We ran r²SCAN on monoclinic SnBiO₂F [P2₁/m, monoclinic] and found that its maximum phonon frequency is 553 1/cm, its highest zone-centre LO frequency is 553 1/cm, its mean phonon frequency is 248 1/cm, its Debye temperature from the first moment of the phonon density of states is 475 K, its largest gap in the phonon spectrum is 0 1/cm and its E_ZPE is 46.1 meV per atom. We ran r²SCAN+rVV10 on rhombohedral TbRbSe₂ [R-3m, rhombohedral] and found that its maximum phonon frequency is 203 1/cm, its highest zone-centre LO frequency is 203 1/cm, its mean phonon frequency is 113 1/cm, its Debye temperature from the first moment of the phonon density of states is 216 K, its largest gap in the phonon spectrum is 0 1/cm and its E_ZPE is 21.0 meV per atom. When ZnInAlO4 [Cmcm] is calculated with r²SCAN, the maximum phonon frequency is 865 1/cm, the highest zone-centre LO frequency is 865 1/cm, the mean phonon frequency is 383 1/cm, the Debye temperature from the first moment of the phonon density of states is 735 K, the largest gap in the phonon spectrum is 0 1/cm and the E_ZPE is 71.3 meV per atom. When hexagonal TiLa₃Sb₅ [P6₃/mcm, hexagonal] is calculated with r²SCAN+rVV10, the maximum phonon frequency is 224 1/cm, the mean phonon frequency is 116 1/cm, the Debye temperature from the first moment of the phonon density of states is 222 K, the largest gap in the phonon spectrum is 0 1/cm, the E_ZPE is 21.5 meV per atom and the specific heat at constant volume at 298 K is 0.203 J g⁻¹ K⁻¹. In the lab, TiLa3Sb5 (P63/mcm) shows a Debye temperature of 223 K (calorimetric, relaxation calorimetry). When tetragonal GaHg₂CuTe₄ [I-42m, tetragonal] is calculated with r²SCAN+rVV10 (remark: may be too low, without LO-TO splitting), the maximum phonon frequency is 202 1/cm. When cubic nickel hexacyanoplatinate (NiPt(CN)₆) [Fm-3m, cubic] is calculated with r²SCAN, the maximum phonon frequency is 2328 1/cm, the mean phonon frequency is 601 1/cm, the Debye temperature from the first moment of the phonon density of states is 1153 K, the largest gap in the phonon spectrum is 1733 1/cm, the E_ZPE is 111.8 meV per atom and the specific heat at constant volume at 298 K is 0.587 J g⁻¹ K⁻¹. We ran r²SCAN+U on CuFeP2O7 [P1] (remark: may be too low, without LO-TO splitting) and found that its maximum phonon frequency is 1145 1/cm. When monoclinic Bi₂Ba₂O₅ [P2₁/c, monoclinic] is calculated with r²SCAN, the maximum phonon frequency is 625 1/cm, the highest zone-centre LO frequency is 625 1/cm, the mean phonon frequency is 225 1/cm, the Debye temperature from the first moment of the phonon density of states is 432 K, the largest gap in the phonon spectrum is 23 1/cm and the E_ZPE is 41.9 meV per atom.